Computed values

With LDA, we obtain for HfPtGa in P-6m2, No. 187 a DOS within ~0.4 eV of EF of 0.529 states/eV per atom.
Calculations on ordered Ca2IrIn0.5Ga0.5N in I4/mmm, No. 139 with PBEsol yield a DOS within ~0.4 eV of EF of 0.451 states/eV per atom and a maximum phonon frequency at Γ (simulation cell) of 884.0 cm^-1.
Calculations on CaTi2O4 in Cmcm, No. 63 with PBEsol yield a DOS within ~0.4 eV of EF of 0.410 states/eV per atom.
Calculations on LaLuCo2Si2 in Imma, No. 74 (+2.4% uniaxial strain along [100], other dimensions held) with TM yield a DOS within ~0.4 eV of EF of 0.608 states/eV per atom.
Calculations on TaAu in P4/mmm (3 + 3 superlattice) with WC yield a DOS within ~0.4 eV of EF of 0.584 states/eV per atom.
Calculations on La3Zn3Si2Ge in R32, No. 155 with LDA yield a DOS within ~0.4 eV of EF of 0.669 states/eV per atom and a mixing enthalpy with respect to P-6m2 LaZnSi and P-6m2 LaZnGe of -0.602 meV/atom.
With LDA, we obtain for Fe3Ni3Sb2As in P-6, No. 174 (remark: not the ground state) a DOS within ~0.4 eV of EF of 0.867 states/eV per atom, a near-EF spin polarization of -43.82 % and a largest on-site spin moment of 2.689 Bohr magnetons.
Calculations on ZrTi2CuGa2 in I4/mmm, No. 139 with BEEF-vdW yield a DOS within ~0.4 eV of EF of 0.847 states/eV per atom.
With rVV10, we obtain for V2MoTe6 in C2/m, No. 12 a DOS within ~0.4 eV of EF of 0.577 states/eV per atom.
With AM05, we obtain for SrAuAg in P-1 a DOS within ~0.4 eV of EF of 0.352 states/eV per atom.
Calculations on Ca4TeSBr2 in P2/m, No. 10 with HSE06 yield a DOS within ~0.4 eV of EF of 0.432 states/eV per atom, a Hill shear modulus of 18.59 GPa, a Hill-averaged Young's modulus of 46.49 GPa, a maximum phonon frequency at Γ (simulation cell) of 251.6 cm^-1, a Poisson's ratio (Hill) of 0.250 and a polycrystalline longitudinal sound velocity of 3.941 km/s.
Calculations on MgAu4Sn in F-43m, No. 216 with N12 yield a DOS within ~0.4 eV of EF of 0.356 states/eV per atom.
Calculations on Hf2MoPd in Cmmm, No. 65 with vdW-DF3-opt2 yield a DOS within ~0.4 eV of EF of 0.675 states/eV per atom.
With r²SCAN+SOC, we obtain for pyrochlore Lu2V2O7 in Fd-3m a DOS within ~0.4 eV of EF of 0.232 states/eV per atom, a largest on-site spin moment of 1.017 Bohr magnetons and a largest single-atom μ_orb (magnitude) of 0.018 Bohr magnetons. As measured, it has an ordered moment of 0.97 μB (powder, for V, 5 K, SQUID saturation moment per V).
Calculations on CaRh3GaGe in P-6m2, No. 187 with PBEsol yield a DOS within ~0.4 eV of EF of 0.488 states/eV per atom.
Calculations on In3B4P6As in R3m with PBEsol yield a DOS within ~0.4 eV of EF of 0.192 states/eV per atom.